Simulation summary

Compound & Symmetry & Case & Functional & Remark & Result & measured \\
\hline
rhombohedral Ba1 Cu1 Ge1 Sr1(112̄0) slab & R3m, #160 & slab thickness = 10.8 Å & DFT-r2SCAN & - & density of states within about 0.2 eV of the Fermi energy 0.555 states/eV per atom & - \\
double perovskite MgLa₂GeO₆ & - & K substitutional on La (K_La), on 1 of 6 sublattice sites & HLE16 & - & net spin magnetic moment per cell 2.012 Bohr magnetons; highest spin moment of any atom 0.409 Bohr magnetons & - \\
delafossite AgAlO2 & R-3m & Se substituting for O, 1 in 26 & DFT-HSE06 & - & calculated widest DOS gap near the Fermi level EF 2.568 eV; calculated electronic gap between occupied and empty levels 2.568 eV & undoped AgAlO2 (R-3m): optical gap 3.6 eV (powder, diffuse reflectance) \\
orthorhombic As1 Be2 N3 & Cmc2₁, #36 & - & DFT-r2SCAN & - & volume per atom 8.6 Å³ per atom & - \\
cubic Fe6 In1 N2 Zn1 & Fm3̄m, #225 & neutral Fe on the In site (Fe_In), 40 atoms per supercell & DFT-r2SCAN & - & density of states within about 0.4 eV of the Fermi energy 0.637 states/eV per atom; spin polarization around the Fermi energy -67.94 %; net spin magnetic moment per cell 58.03 Bohr magnetons; highest spin moment of any atom 3.067 Bohr magnetons & - \\
monoclinic ordered Hg₀.₄Zn₀.₆Te(010) slab & Cm, #8 & slab thickness = 6.6 Å & HSEsol & - & calculated bandgap energy 1.98 eV & - \\
Hf4Ti4C5 & R3m & Cl substituting for C (site 3 of 3), 1 in 10 & DFT-PBEsol & - & substitution energy E_sub 0.09 eV & - \\
Y6AsSe5 & C2/m & (010) surface, 18.1 Å film & HSE12s & - & work function φ 2.64 eV & - \\
tetragonal La2 N2 Ni1 & I4/mmm, #139 & neutral Ni on the N site (Ni_N), 25 atoms per supercell & SG4 & - & density of states within about 0.4 eV of the Fermi energy 0.400 states/eV per atom & - \\
SrCuBiS3 & P21/m & (010) surface, 3.9 Å film & DFT-HSE06 & - & calculated bandgap energy 2.37 eV & - \\
triclinic Pb2 Se5 Sn8 Te5 & P1, #1 & - & DFT-r2SCAN & - & a-axis length 4.388 Å; unit cell dimension b 9.059 Å; unit cell dimension c 15.84 Å & - \\
rhombohedral Au1 Bi2 K5 & R3̄m, #166 & neutral K vacancy defect (Vac_K) (next to 6 Bi and 8 K), 32 atoms per supercell & B1WC & doubtful & calculated widest DOS gap near the Fermi level EF 0.532 eV; net spin magnetic moment per cell 1 Bohr magnetons & - \\
Ba1 Pd2 Sb2 & - & thin (100)-oriented layer, t ≈ 7 Å, outermost Pd atoms replaced with Ni & DFT-r2SCAN & - & density of states within about 0.2 eV of the Fermi energy 0.772 states/eV per atom & - \\
Sn4BiTe5 & I4/m & Se substituting for Te (next to 1 Bi and 5 Sn), 1 in 15 & DFT-PBEsol & - & substitution energy E_sub -0.22 eV & - \\
orthorhombic Gd1 Ir2 Ti2 & Fmmm, #69 & - & DFT-r2SCAN & - & density of states within about 0.4 eV of the Fermi energy 0.785 states/eV per atom; spin polarization around the Fermi energy 1.46 %; GH 35.12 GPa; VRH Young's modulus 97.87 GPa; highest spin moment of any atom 7.314 Bohr magnetons; ν_VRH 0.394 & - \\
tetragonal Co1 Fe1 Ge2 Sc1 & I4̄m2, #119 & Zn substitutional on Fe (Zn_Fe), on 1 of 5 sublattice sites & MACE-MPA-0 (machine-learned potential) & - & substitution energy E_sub 0.33 eV & - \\
orthorhombic Hf1 Rh3 Zr2(010) slab & Immm, #71 & slab thickness = 8.7 Å & SCAN+rVV10 & - & work function φ 4.25 eV & - \\
tetragonal Ge1 Pd9 Zr2 & P4/mmm, #123 & Sc substitutional on Zr (Sc_Zr), on 1 of 4 sublattice sites & PET-OMat-S (machine-learned potential) & - & substitution energy E_sub -0.29 eV & - \\
Cs2Cu2Cd2Se3S & Cm & - & DFT-r2SCAN & - & direction-averaged hole mass mh (harmonic mean) 1.296 m0 & - \\
orthorhombic Cr1 Si2 & Fddd, #70 & - & PET-OMat-S (machine-learned potential) & without LO-TO splitting & highest phonon wavenumber at q = 0 (without LO–TO splitting) 490 cm-1 & Cr1 Si2 (P6222): highest zone-centre phonon 456 cm⁻¹ (the highest Raman-active mode, at 295 K, by Raman spectroscopy, on a single crystal) \\
orthorhombic Au2 Ca7 Pd2(010) slab & Imm2, #44 & slab thickness = 22.9 Å & DFT-r2SCAN & - & average nearest-neighbor distance 2.954 Å; extent of the slab's atomic coordinates along the surface normal 21.61 Å; separation of the closest pair of atoms 2.792 Å & - \\
tetragonal Ge6 Hf1 Ti8 V1 & I4̄2m, #121 & - & PET-OMat-S (machine-learned potential) & - & transverse sound velocity vt of the polycrystalline aggregate 3.023 km/s; elastic Debye temperature θD 397.3 K & - \\
Ir2MnTe6 & - & (010) film, about 8 Å thick (on the ordered crystal's own axes), with Ru for the outermost Ir & DFT-r2SCAN & - & magnetic moment 0.31 μB/atom & - \\
tetragonal Ba2 Mg1 Sr1 & P4mm, #99 & neutral Ba vacancy defect (Vac_Ba) (13-fold site), 32 atoms per supercell & DFT-r2SCAN & - & average outward breathing displacement of the defect's nearest neighbours -0.031 Å; displacement d_max of the most displaced host atom 0.135 Å & - \\